DFT results

Q: What does r2SCAN+rVV10 give for La3RuBr3 (space group I4132)?
A: The volume is 31.3 Å³ per atom.
As measured, it has a volume of 31.83 Å³/atom (293 K, diffraction).

Task: estimate the r2SCAN meta-GGA result for NaLiRhO$_{3}$ (space group C2/m).
Answer: volume 10.1 Å³ per atom

Q: What does r2SCAN+rVV10 give for PuSn$_{2}$F$_{8}$ (space group C2/m)?
A: The volume is 16.1 Å³ per atom.

Q: What does r2SCAN+rVV10 give for KAcSnS4 (space group P21/m)?
A: The volume is 28.8 Å³ per atom.

Q: What does r2SCAN+U give for CrHfTaO6 (space group P42nm)?
A: The volume is 11.4 Å³ per atom.

Q: What does r2SCAN meta-GGA give for Ba$_{2}$RhZn$_{4}$ (space group I4/mmm)?
A: The volume is 28.6 Å³ per atom.

Q: What does r2SCAN meta-GGA give for HfZrSnC (space group P$\bar{6}$m2)?
A: The volume is 17.7 Å³ per atom.

Q: What does r2SCAN+rVV10 give for Cs$_{2}$Ce$_{2}$SnSe$_{6}$ (space group C2/m)?
A: The volume is 35.9 Å³ per atom.

Task: estimate the r2SCAN meta-GGA result for SrCa$_{2}$Pt$_{7}$B$_{2}$ (space group R$\bar{3}$m).
Answer: volume 16.8 Å³ per atom

Q: What does r2SCAN meta-GGA give for Nb$_{6}$SnSb (space group Pm$\bar{3}$)?
A: The volume is 18.5 Å³ per atom.

Task: estimate the r2SCAN+rVV10 result for NaCa2ScBr8 (space group P2/m).
Answer: volume 30.4 Å³ per atom

Task: estimate the r2SCAN meta-GGA result for BaAu$_{2}$Ge (space group I$\bar{4}$m2).
Answer: volume 26.8 Å³ per atom

Task: estimate the r2SCAN meta-GGA result for Sc$_{5}$As$_{2}$Se (space group Pnma).
Answer: volume 19.6 Å³ per atom

Q: What does r2SCAN+U+rVV10 give for Mg$_{2}$CoI$_{6}$ (space group P$\bar{3}$1m)?
A: The volume is 33.4 Å³ per atom.

Task: estimate the r2SCAN meta-GGA result for Sc5Ru4Ge (space group P4/mmm).
Answer: volume 16.7 Å³ per atom

Task: estimate the r2SCAN meta-GGA result for Zn13Al3 (space group Amm2).
Answer: volume 14.8 Å³ per atom

Q: What does r2SCAN+rVV10 give for MgZnSe$_{2}$ (space group Pnma)?
A: The volume is 28.1 Å³ per atom.

Q: What does r2SCAN+rVV10 give for SrSbAs (space group Pm)?
A: The volume is 28.8 Å³ per atom.

Task: estimate the r2SCAN meta-GGA result for CaRuSb (space group P4/nmm).
Answer: volume 22.9 Å³ per atom

Task: estimate the r2SCAN meta-GGA result for NaAgPdF$_{6}$ (space group P$\bar{3}$1c).
Answer: volume 14.1 Å³ per atom

Q: What does r2SCAN meta-GGA give for SrLuGe$_{4}$N$_{7}$ (space group P6$_{3}$mc)?
A: The volume is 13.0 Å³ per atom.

Q: What does r2SCAN meta-GGA give for CaPd$_{5}$ (space group P6/mmm)?
A: The volume is 17.9 Å³ per atom.
As measured, CaPd5 (P6/mmm) has a volume of 16.15 Å³/atom (diffraction).

Task: estimate the r2SCAN meta-GGA result for Ag$_{2}$SiSe$_{3}$ (space group P2$_{1}$/c).
Answer: volume 24.4 Å³ per atom

Q: What does r2SCAN+rVV10 give for CaPtCl$_{6}$ (space group C2/c)?
A: The volume is 23.9 Å³ per atom.

Task: estimate the r2SCAN meta-GGA result for CdPa$_{2}$PuO$_{8}$ (space group I$\bar{4}$m2).
Answer: volume 13.0 Å³ per atom

Task: estimate the r2SCAN+rVV10 result for CsGa$_{2}$Bi$_{2}$ (space group I4/mmm).
Answer: volume 34.1 Å³ per atom

Q: What does r2SCAN meta-GGA give for Li$_{3}$Pd$_{2}$Sn (space group Fddd)?
A: The volume is 15.3 Å³ per atom.

Task: estimate the r2SCAN meta-GGA result for zirconium phosphate sulfate (space group Pc).
Answer: volume 14.8 Å³ per atom

Q: What does r2SCAN meta-GGA give for Y$_{2}$IrIn (space group P4/mmm)?
A: The volume is 23.5 Å³ per atom.

Q: What does r2SCAN+rVV10 give for C$_{8}$H$_{8}$BrNO$_{4}$S (space group P$\bar{1}$)?
A: The volume is 10.4 Å³ per atom.
Experiment gives it a volume of 11.20 Å³/atom (296 K, diffraction).

Q: What does r2SCAN+rVV10 give for InGa$_{2}$I$_{3}$ (space group I4/mmm)?
A: The volume is 36.6 Å³ per atom.

Task: estimate the r2SCAN meta-GGA result for Mg$_{3}$Ru$_{3}$Ga$_{2}$B (space group P$\bar{6}$2m).
Answer: volume 13.9 Å³ per atom